Calculated properties

## tetragonal YTaO₄ (yttrium tantalate) (P4̄m2, no. 115)
GGA-PBE results
atomic volume: 11.6 Å³ per atom
measured: YTaO4 (P2/c): volume = 12.25 Å³/atom (diffraction)

## RuPC (Pmm2)
GGA-PBE results
atomic volume: 11.8 Å³ per atom

## cubic Al₇Pd₃ (Im3̄m, no. 229)
LDA results
atomic volume: 16.2 Å³ per atom

## tetragonal GeO₂ (germanium dioxide) (I4₁/amd, no. 141)
PBE+D3 results
atomic volume: 10.7 Å³ per atom
measured: GeO2 (P42/mnm): volume = 9.23 Å³/atom (diffraction)

## orthorhombic Ti₃ZrO₈ (C222, no. 21), under uniaxial strain of -0.8% in the [001] direction
GGA-PBE results
atomic volume: 12.4 Å³ per atom

## trigonal SnGe₉Si₂ (P3m1, no. 156), under biaxial strain of +2.4% in the (0001) plane
GFN1-xTB (tight binding) results
atomic volume: 25.3 Å³ per atom

## tetragonal Ta₃SbO₁₀ (P4mm, no. 99), pressure: 6 GPa
GGA-PBE results
atomic volume: 18.2 Å³ per atom

## rhombohedral MoZrN₂ (R3̄m, no. 166), pressure: 10 GPa
GGA-PBE results
atomic volume: 10.7 Å³ per atom